formula & symmetry & system & theory & remark & result & experiment \\
\hline
ordered SnS0.5Se0.5 & - & two-dimensional structure & HSE06 & doubtful: the k-points may have missed a band edge, or a crossing of bands & ionization potential 4.5 eV & - \\
Ni & Fm-3m & - & WC & - & net moment 0.7 μB per atom & saturation moment per atom = 0.62 μB (fcc) \\
In5GaSbBi5 & Pmm2, orthorhombic & +2% uniaxial strain along [010], other dimensions held & PBE+D3(BJ) & - & mean distance to the nearest neighbour 3.095 Å; shortest distance from Bi to its first shell of neighbours 3.066 Å; longest distance from Bi to its first shell of neighbours 3.153 Å & - \\
ordered In0.5Al0.5P & P3m1, trigonal & - & GLLB-SC & - & hole mass (harmonic mean over directions) 0.345 m_e & - \\
trigonal Se & P3121 & - & PBEsol & doubtful: it relaxed to a cell whose proportions differ from the given one's by over 8% & shear modulus (Hill average) 19.73 GPa; Young's modulus (Hill average) 48.27 GPa; elastic constant C11 37.14 GPa; elastic constant C12 10.35 GPa; elastic constant C13 28.76 GPa & shear modulus = 9.2 GPa (trigonal, isotropic value for single-crystal data), Young's modulus = 23.4 GPa (hexagonal, isotropic average from single-crystal elastic constants, ultrasonics), C11 = 19.8 GPa (single crystal), C12 = 7.1 GPa (hexagonal, single crystal, 300 K), C13 = 20.2 GPa (single crystal) \\
Cd2ZnTe3 & P3m1 & - & MACE-MPA-0 (machine-learned potential) & - & elastic constant C44 11.45 GPa; Poisson's ratio (Hill average) 0.336; longitudinal speed of sound in a polycrystal 3.192 km/s; transverse speed of sound in a polycrystal 1.587 km/s; elastic Debye temperature 163.1 K & - \\
RbPb2PBr2 & P-6m2, hexagonal & - & PET-MAD-S 1.6 (machine-learned potential) & - & elastic constant C44 20.49 GPa; Poisson's ratio (Hill average) 0.294; longitudinal speed of sound in a polycrystal 2.883 km/s; transverse speed of sound in a polycrystal 1.558 km/s; elastic Debye temperature 162.5 K & - \\
Ca2AsCl & P3m1, trigonal & +3% biaxial strain in the (0001) plane & PET-MAD-S 1.6 (machine-learned potential) & - & volume 31 Å³ per atom & - \\